When ordered YGa<sub>0.5</sub>Al<sub>0.5</sub> (P4/mmm, tetragonal) is calculated with HSE12, the theoretical energy gap is 0.00 eV.

When Cd<sub>3</sub>BeS<sub>3</sub>Se (P4/mmm, tetragonal) is calculated with SOGGA, the reflectivity R(λ = 589 nm) is 33.03 %, the index of refraction n for 589 nm light is 3.697, the imaginary part of the refractive index at 589 nm is 0.142, the index of refraction n for 193 nm light is 1.229 and the imaginary part of the refractive index at 193 nm is 1.963.

We ran r²SCAN on Cs<sub>2</sub>LaInI<sub>6</sub> (P4/mmm, tetragonal) and found that its theoretical energy gap is 0.00 eV.

When AuAg6 (R-3m) (at 7.5 GPa) is calculated with LDA, the near-Fermi-level density of states (DOS, window half-width ≈ 0.2 eV) is 0.267 states/eV per atom.

When Ca<sub>3</sub>Au<sub>2</sub>Zn<sub>2</sub>Sb<sub>4</sub> (P-3m1, trigonal) (ε<sub>biax</sub> = +2.4% in the (0001) plane, all other strains zero) is calculated with r²SCAN, the mean NN distance is 2.903 Å, the minimum first-shell coordination distance d<sub>min</sub> of Sb is 2.717 Å and the longest Sb–neighbour distance in the first coordination sphere is 2.801 Å.

When VMnIrRh (Pmmm, orthorhombic) is calculated with GGA-PBEsol (remark: doubtful), the compression modulus is 264 GPa.

We ran WC on CaAgTeF (P4/nmm) (-1% uniaxial strain along [001]) and found that its theoretical minimum direct band gap is 1.249 eV.

When Cu<sub>2</sub>HgPbSe<sub>2</sub>Te<sub>2</sub> (C2, monoclinic) (uniaxial strain ε = -1% along [001]) is calculated with HSE, the near-Fermi-level density of states (DOS, window half-width ≈ 0.2 eV) is 0.080 states/eV per atom.

As measured, SrCuSeF (P4/nmm) has a volume of 18.25 Å³/atom (diffraction). When SrCuSeF (P4/nmm, tetragonal) is calculated with LDA, the volume per atom is 16.8 Å^3/atom.

We ran GGA-PBEsol on CsAgCdSe2 (I-4m2) (remark: doubtful) and found that its static dielectric constant is 14.2.

When Mg4LaIn3 (P4/mmm) is calculated with optB86b-vdW, the near-Fermi-level density of states (DOS, window half-width ≈ 0.2 eV) is 0.390 states/eV per atom.

When Ag<sub>8</sub>In<sub>3</sub>Bi (R3m, rhombohedral) is calculated with r²SCAN, the mass per unit volume is 9.595 g cm⁻³, the mean NN distance is 2.930 Å and the avg. NN distance at the Bi site (16 neighbors) is 3.322 Å.

When Mn<sub>4</sub>Fe<sub>3</sub>Ni (I4/mmm, tetragonal) is calculated with rVV10, the volume per atom is 11.6 Å^3/atom.

We ran MGGAC on CsO<sub>2</sub>I (C2/c, monoclinic) and found that its theoretical minimum direct band gap is 2.469 eV.

We ran SevenNet-0 (machine-learned potential) on Ca4N2Se (Cmcm) (at 5 GPa) and found that its volume per atom is 18.7 Å^3/atom.

In the lab, LiTaO3 (R3c) shows a smallest direct gap of 4.9 eV (298 K). When LiTaO3 (R-3c) is calculated with GW (G0W0 from PBE), the theoretical minimum direct band gap is 4.726 eV.

When C<sub>22</sub>H<sub>24</sub>S<sub>2</sub> (P-1, triclinic) (P = 1 GPa) is calculated with GAM (remark: doubtful), the average electron effective mass is 3.91 m0.

When CrRh<sub>4</sub>NiZn<sub>2</sub> (P4/mmm, tetragonal) is calculated with GGA-PBEsol, the near-Fermi-level density of states (DOS, window half-width ≈ 0.2 eV) is 1.252 states/eV per atom.

We ran rSCAN on CsRbAgAs (P2<sub>1</sub>/m, monoclinic) (lattice parameters set to CsRbAgSb values) and found that its theoretical minimum direct band gap is 0.897 eV.

We ran r²SCAN on Mg<sub>7</sub>S<sub>2</sub>Te<sub>5</sub> (R3m, rhombohedral) and found that its mass per unit volume is 3.418 g cm⁻³, its mean NN distance is 2.640 Å, its a is 4.397 Å, its c lattice constant is 75.92 Å and its avg. NN distance at the Mg site (4 neighbors) is 2.704 Å.

We ran rVV10 on CBr<sub>2</sub>Se<sub>4</sub> (Pna2<sub>1</sub>, orthorhombic) and found that its average electron effective mass is 0.45 m0.

We ran GGA-PBEsol on ordered Sn<sub>0.4</sub>Ge<sub>0.6</sub>Se<sub>0.4</sub>Te<sub>0.6</sub> (R-3m, rhombohedral) and found that its volume per atom is 25.9 Å^3/atom.

When ordered MnAl<sub>1.5</sub>Ga<sub>1.5</sub> (C222, orthorhombic) (biaxially strained by -2.4% in the (001) plane) is calculated with GGA-PBEsol (remark: doubtful), the strain-induced change in total energy is 13.12 meV/atom.

When CeZnCd (P-62m, hexagonal) is calculated with GGA-PBEsol, the theoretical energy gap is 0.00 eV.

When Mo₃RuIrPt (Amm2, No. 38) (-1.2% uniaxial deformation along [001]) is calculated with PET-OMat-S (machine-learned potential), the strain-induced change in total energy is 1.671 meV/atom and the uniaxial stress (+ tensile, − compressive) is -3.017 GPa.

When Mn<sub>2</sub>HfZr<sub>2</sub>S<sub>8</sub> (C2/m, monoclinic) is calculated with PBEsol+SOC, the near-Fermi-level density of states (DOS, window half-width ≈ 0.4 eV) is 0.235 states/eV per atom, the maximum spin magnetic moment on a single atom is 4.040 μB and the largest magnitude of the atomic orbital moment μ<sub>L</sub> is 0.006 μB.

We ran PET-OMat-S (machine-learned potential) on TiCoRhSi (Cmmm) (-1% biaxial strain in the (001) plane) and found that its strain-induced change in total energy is 3.022 meV/atom and its avg. in-plane stress (+ = tension) is -3.759 GPa.

When Pb3SnCd2Te6 (P3m1) is calculated with PET-OMat-S (machine-learned potential), the volume per atom is 32.8 Å^3/atom.

When gallium(II) sulfide (R-3m, rhombohedral) (+2.4% [11-20] uniaxial strain, lateral dimensions fixed) is calculated with HSE06+D3, the average electron effective mass is 0.22 m0.

When CrRh<sub>3</sub> (Pm-3m, cubic) (biaxially strained by +1% in the (001) plane) is calculated with GGA-PBEsol, the net magnetization is 0.29 Bohr magnetons per atom.

When TaRuCoGa (F-43m, cubic) is calculated with HSE03, the near-Fermi-level density of states (DOS, window half-width ≈ 0.4 eV) is 0.291 states/eV per atom, the spin polarization near the Fermi level is 95.57 % and the maximum spin magnetic moment on a single atom is 1.473 μB.

We ran GGA-PBEsol on BaMgZnGa<sub>2</sub> (C2, monoclinic) and found that its near-Fermi-level density of states (DOS, window half-width ≈ 0.4 eV) is 0.464 states/eV per atom and its relative energy vs. I-4m2 ordering is -7.284 meV/atom.